Simulation summary

Within r²SCAN-L, YCuMg5 (space group P4/mmm) is found to have a ΔE_f of 0.0 eV atom⁻¹.
Within r²SCAN+D3(BJ)-ATM, tetragonal AlB4N5 (space group I-4m2) (at 10 GPa) is found to have a theoretical band gap of 3.9 eV.
Within HSE06, rhombohedral AsLa2Te (space group R-3m) is found to have an incompressibility of 64 GPa.
rhombohedral AlInN2 (space group R-3m) (at 3 GPa) was studied in r2SCAN (remark: without LO-TO splitting), where its highest-frequency Γ mode without LO–TO splitting equals 647 cm-1.
Within HSE06, orthorhombic BiInO4 (space group Cmmm) (+0.75% biaxial strain in the (001) plane) is found to have a theoretical minimum direct band gap of 0.934 eV, an E(ε) − E(0) of 1.120 meV atom⁻¹ and an average of the two in-plane principal stresses (tension taken as positive) of 1.855 GPa.
tetragonal Ga2PtV (space group P4/mmm) was studied in PBEsol, where its incompressibility equals 180 GPa.
orthorhombic AgRu3Si4Yb2 (space group C222) was studied in r²SCAN-L, where its ΔE_f equals -0.7 eV atom⁻¹.
tetragonal CsRbSe (space group P4/nmm) was studied in LDA, where its volume per atom equals 38 Å3/atom.
monoclinic BaCa3Ge4Zn4 (space group C2/m) (-2.4% uniaxial strain along [001]) was studied in PBEsol, where its lowest optical-branch frequency at the BZ center (negative for an imaginary mode) equals 51.15 cm-1.
Within PBEsol, tetragonal AgCuSn (space group I4mm) (remark: without LO-TO splitting) is found to have a highest-frequency Γ mode without LO–TO splitting of 173 cm-1.
Within r²SCAN+D4, monoclinic H3Li3N2 (space group Pm) is found to have a ΔE_f of -0.6 eV atom⁻¹.
tetragonal AlGa3La (space group I4mm) was studied in r²SCAN+SOC, where its near-Fermi-level density of states (DOS, window half-width ≈ 0.2 eV) equals 0.330 states/eV per atom.
Experimentally, La2O3 (P-3m1) has a band gap of 5.4 eV (single crystal, optical absorption edge). rhombohedral lanthanum oxide (space group R-3c) was studied in PBEsol, where its theoretical band gap equals 3.7 eV.
Within PBEsol+DMFT, orthorhombic AlCoCuHf (space group Pmm2) (on the lattice of TiCoCuAl) is found to have a theoretical band gap of 0.0 eV.
InAlPAs (space group P-4m2) was studied in PBEsol (remark: without LO-TO splitting), where its highest-frequency Γ mode without LO–TO splitting equals 401 cm-1.
cubic Cr2W (space group Fd-3m) was studied in r2SCAN, where its ρ equals 12.36 g/cm³, its mean nearest-neighbor separation equals 2.529 Å, its unit-cell edge length a equals 6.764 Å and its mean distance d_avg of the 16 nearest atoms from the W site equals 2.835 Å.
ZnGaAlO4 (space group I-4) was studied in PBEsol, where its highest phonon frequency at q = 0 for the cell used in the calculation equals 723.4 cm-1.
Within r2SCAN, monoclinic GeLi2PbS3Se (space group Cm) (+2% biaxial strain in the (010) plane) is found to have a theoretical minimum direct band gap of 2.537 eV.
Within MVS, ThSi2-type yttrium disilicide (+3% uniaxial strain along [100]) is found to have a near-Fermi-level density of states (DOS, window half-width ≈ 0.2 eV) of 0.424 states/eV per atom.
trigonal Pt2Se6Zr (space group P-3m1) was studied in LDA, where its near-Fermi-level density of states (DOS, window half-width ≈ 0.2 eV) equals 0.134 states/eV per atom.
Within HSE06, trigonal GaGeSb (space group P-3m1) is found to have a ΔE_f of -0.1 eV atom⁻¹.
HgZnC4N4S4 (space group I-4) was studied in r2SCAN, where its ΔE_f equals 0.1 eV atom⁻¹.
orthorhombic AgCd2Pt (space group Pmmm) (on the lattice of Mg2PtAg) was studied in HSE06, where its theoretical band gap equals 0.0 eV.
Within SOGGA, tetragonal Ag2ScSn (space group P4/mmm) (remark: without LO-TO splitting) is found to have a highest-frequency Γ mode without LO–TO splitting of 233 cm-1.